First-principles data

At the PBE level, the (110) surface of Co2FeSi (Fm-3m) (7.8 Å film) shows a density of states within about 0.2 eV of the Fermi level of 0.602 states/eV per atom, a spin polarisation near the Fermi level of -19.20 % and a largest spin moment on one atom of 2.907 μB. At the PBE+D3(BJ) level, ZrTe2 (P-3m1, trigonal) (at a (0001) biaxial strain of +1%) shows a lattice constant a of 3.904 Å and a lattice constant c of 6.518 Å. As measured, unstrained ZrTe2 (P-3m1) has a = 3.956, c = 6.657 Å. At the PBE+D3(BJ) level, WMoTeSSe2 (Pm, monoclinic) shows a hole mass (harmonic mean over directions) of 1.012 m_e and an energy of mixing from WMoS2Se2 and WMoTe2Se2 in the Pm structure of 8.454 meV/atom. According to PBEsol, a substitutional Sb impurity at the Se site in a sheet of In2SeS (1 of 8 replaced) has a substitution energy of 2.2 eV.